First-principles data

At the GGA-PBEsol level, AlB4GaN6 in Pm ((1+1) SL) shows a theoretical band gap E_g of 2.61 eV. Experiment gives AlAs (F-43m) a volume of 22.67 Å³/atom (diffraction). According to PBE+D3(BJ), aluminium arsenide (AlAs) has a volume of 22.8 Å3/atom. According to HSE06+D3(BJ), a freestanding sheet of GaInSSe (remark: doubtful) has an E_vac − E_CBM of 4.05 eV. At the GGA-PBE level, PbGeSn2S2Se2 in P4/mmm (3 + 3 superlattice) shows a volume of 26.2 Å3/atom. According to rev-vdW-DF2, a sheet of MoTe2 has a lattice parameter along the a axis of 3.530 angstrom, a mean nearest-neighbor separation of 2.729 angstrom and a thickness t measured between outermost atomic centres of 3.629 angstrom. At the LDA level, a freestanding sheet of molybdenum(IV) selenide (MoSe2) (180°-twisted bilayer, Se-on-Se stacking) shows an ionization energy of 5.40 eV. At the r²SCAN level, SrSeS in Cmme (2 + 2 superlattice) shows a volume of 29.0 Å3/atom. At the GGA-PBE level, Pb2Sn2S2TeSe in Pm (2 + 2 superlattice) (remark: doubtful) shows an orientationally averaged effective hole mass (harmonic average) of 0.275 mₑ.